DFT results

1. hexagonal Co2 In9 Sr1(20-21) (space group P6/mmm), no spin: r2SCAN work function Φ 4.02 eV
2. tetragonal Au5 Pd4 (space group I4/mmm): the Boltzmann equation for a metal (r2SCAN, scaled by Ziman's formula, with PBEsol's spin-orbit correction) ρ_ph(77 K) from Ziman's formula (r2SCAN, with any SOC correction) 0.51 uOhm cm
3. gamma-gallium selenide: HSE06+D3 (remark: without LO-TO splitting) highest phonon wavenumber at q = 0 (without LO–TO splitting) 318 cm-1; vs measured: highest zone-centre phonon 307.4 cm⁻¹ (γ, single crystal, 298 K, A1 mode, Raman scattering)
4. SrCdZn2S4 (space group I-42m): r2SCAN lattice thermal conductivity κ_a at room temperature from r2SCAN BTE calculations 2.42 W/m-K, κ_L along b at room temperature (r2SCAN, phonon BTE) 2.42 W/m-K, lattice thermal conductivity κ_L in the c direction at room temperature from the phonon BTE with the r2SCAN functional 1.49 W/m-K, phonon mean free path at 50% cumulative lattice thermal conductivity at room temperature (BTE, r2SCAN) 10.1 nm, average LTC at room temperature excluding isotope scattering, from r2SCAN Boltzmann transport calculations 2.13 W/m-K, four-phonon scattering rate of heat-carrying phonons normalized to their total rate at room temperature (Boltzmann equation, r2SCAN functional) 11.2 %
5. Nd2NiSb4 (space group P-4m2): PBEsol with Hubbard-I f levels DFT+Hubbard-I bandgap, when zero or bounded by a 4f state 0.00 eV
6. rhombohedral Ca1 Y1 (space group R-3m): PBEsol ρ(300 K) 96.5 uOhm cm
7. Ba2MoO4 (space group Immm): r2SCAN+U shear modulus μ 60 GPa, modulus of elasticity in tension 154 GPa
8. trigonal Bi1 Ge1 Te3(0001) (space group P-31m): r2SCAN+rVV10 γ_surf 0.14 J/m²
9. orthorhombic N1 Nd3 Se3 (space group Pnma): r2SCAN+rVV10 atomic volume 25.3 Å3/atom
10. AgCd2AlS4 (space group I-42m): HSE06 phonon thermal conductivity in the direction of highest conductivity at room temperature from HSE06 Boltzmann transport calculations 2.95 W/m-K, increase in lattice thermal conductivity on isotopic purification at room temperature (HSE06) 0.5 %
11. monoclinic sodium tetrachloroindate (space group C2/m), start: r²SCAN: G0W0 from r2SCAN minimum direct band gap E_g (G0W0 on r2SCAN) 6.07 eV, minimum direct gap minus fundamental gap from G0W0 on top of r2SCAN 0.04 eV
12. monoclinic La1 O6 Ru1 Sr1 Zn1 (space group P21): r2SCAN bulk elastic modulus 156 GPa
13. trigonal Cr1 O6 Te1 Y1 (space group P-31c): r2SCAN shear modulus μ 80 GPa, modulus of elasticity in tension 205 GPa
14. hexagonal Be3 Ta2 Zn1 (space group P63/mmc): r2SCAN+rVV10 formation energy -0.20 eV atom⁻¹
15. NaCu(SO4)F (space group C2/c): r2SCAN+U (remark: with a line 91% as strong at 1142 cm⁻¹) ν (strongest IR line) 1107 cm-1
16. hexagonal Ge1 Hf1 Rh1 (space group P-62m): the bands' velocities (r2SCAN, with PBEsol's spin-orbit correction) Drude plasma frequency calculated with r2SCAN 2.83 eV
17. BiRhO3 (space group Pnma): HSE06 computed E_g 1.72 eV; vs measured: band gap 1.3 eV (powder, diffuse reflectance)
18. tetragonal Ge1 Sc1 Ta1 (space group P4/nmm): r2SCAN+rVV10 volumetric mass density 8.80 g/cm3, energy relative to competing phases -1 meV per atom, cohesive energy E_c 6.22 eV atom⁻¹, electronic density of states at the Fermi level N(E_F) 0.44 per eV per atom
19. trigonal Ge2 O6 Zr1 (space group P-31m): r2SCAN+rVV10 lattice thermal conductivity κ_a at room temperature from r2SCAN BTE calculations 19.16 W/m-K, κ_L along b at room temperature (r2SCAN, phonon BTE) 19.16 W/m-K, lattice thermal conductivity κ_L in the c direction at room temperature from the phonon BTE with the r2SCAN functional 17.24 W/m-K, phonon mean free path at 50% cumulative lattice thermal conductivity at room temperature (BTE, r2SCAN) 57.3 nm, average LTC at room temperature excluding isotope scattering, from r2SCAN Boltzmann transport calculations 19.00 W/m-K, four-phonon scattering rate of heat-carrying phonons normalized to their total rate at room temperature (Boltzmann equation, r2SCAN functional) 2.0 %
20. orthorhombic Cu2 Ge1 S2 Te2 Zn1 (space group P21212): r2SCAN+rVV10 with independent particles and HSE06's gap, at long wavelengths long-wavelength birefringence in the independent-particle approximation 0.310, static refractive index in the independent-particle approximation 3.19
21. tetragonal thorium oxytelluride (space group P4/nmm): HSE06 computed lowest direct bandgap 1.42 eV, computed band gap with SOC 1.05 eV, volumetric mass density 8.51 g/cm3, energy relative to competing phases -81 meV per atom; vs measured: optical gap 1.45 eV (at an unstated temperature, by optical absorption, on a single crystal), density 9.72 g/cm³ (PbFCl type, X-ray density, X-ray diffraction)
22. NbPd6In (space group P4/mmm): r2SCAN, intrinsic part, bands filled at 300 K (remark: two meshes differ by 32) SHC for spin along the spin-current direction (r2SCAN) 39 ħ/e S/cm
23. cubic Sc2 Se4 Sr1 (space group Fd-3m): HSE06 computed E_g 2.66 eV
24. Sc2HfO5 (space group Cmcm): r2SCAN bulk elastic modulus 170 GPa
25. triclinic Cu2 S2 Si1 Te2 Zn1 (space group P1), temperature: 300: r2SCAN+rVV10 lattice thermal conductivity κ_L in the c direction at room temperature from the phonon BTE with the r2SCAN functional 6.18 W/m-K, κ_L enhancement of the isotopically pure crystal over natural abundance at room temperature in r2SCAN with van der Waals interactions 1.92 %
26. holmium stannate pyrochlore: r2SCANh (remark: without LO-TO splitting) highest phonon wavenumber at q = 0 (without LO–TO splitting) 771 cm-1
27. tetragonal Se7 Y4 (space group P-42m): r2SCAN+rVV10 atomic volume 23.8 Å3/atom
28. cubic Ce3 I3 Ir1 (space group I4132): r2SCAN atomic volume 35.6 Å3/atom
29. LaCoN3 (space group P4bm), no spin: r2SCAN atomic volume 12.0 Å3/atom
30. hexagonal Co2 Hf3 In3 (space group P-62m), gap: HSE06, wavelength: 365, period: 100, width: 30, height: 150: Meep, on PBEsol ER of the wire-grid polarizer (WGP) at 365 nm 33.6 dB, wire grid polarizer transmission (365 nm) 66 %
31. hexagonal Ba1 H1 I1 S1 (space group P63mc): an optimally tuned hybrid (PBE-based) tuned short-range Hartree–Fock exchange fraction 40.3 %, spread Ω of the Wannier function used in the optimal tuning 2.27 Å²
32. pyrochlore Ca2Ir2O7: time-dependent r2SCAN main EELS peak energy (TDDFT) 36.2 eV